Simulation summary

According to DFT (LDA), LiMgHgP (space group No. 216) (remark: doubtful: the gap is so narrow that the bands may be crossed or inverted) has a theoretical energy gap of 0.06 eV.
According to DFT-PBEsol, SrY2O4 (space group Fd-3m) (on the lattice of SrIn2O4) has a theoretical energy gap of 4.06 eV. When unstrained SrY2O4 (Pnma) is measured, the band gap is 6.1 eV (vacuum-ultraviolet reflectance).
At the RS-DDH level, ordered Mg2Sn0.5Ge0.5O4 (space group No. 216) shows a theoretical energy gap of 5.62 eV.
According to evGW0@r²SCAN, YTl2BiSeS3 (space group No. 6) has a theoretical energy gap of 1.29 eV.
At the DFT-HSE06 level, Sc2FeCuCo4C2 (space group No. 139) (pressurized to 4 GPa) shows a theoretical energy gap of 0.00 eV.
At the DFT-r2SCAN level, PbWO5 (space group No. 8) (lattice fixed to that of SnWO5) shows a theoretical energy gap of 1.57 eV.
At the DFT-HSE06 level, Ir4Ga3Zn (space group No. 123) shows a theoretical energy gap of 0.00 eV.
According to DFT-PBEsol, LaGaTeSe (space group No. 26) (remark: doubtful: the gap is so narrow that the bands may be crossed or inverted) has a theoretical energy gap of 0.07 eV.
According to B1WC, AgGaTeS (space group No. 24) has a theoretical energy gap of 1.48 eV.
At the DD-PBE0 level, InAl2PAs2 (space group P3m1) (+1% uniaxial strain along [0001]) shows a theoretical energy gap of 1.42 eV.
According to DFT (LDA), Ta4Mo3 (space group No. 191) has a theoretical energy gap of 0.00 eV.
According to DFT-HSE06, BaSrCuO2Se (space group I4/mmm) has a theoretical energy gap of 0.00 eV.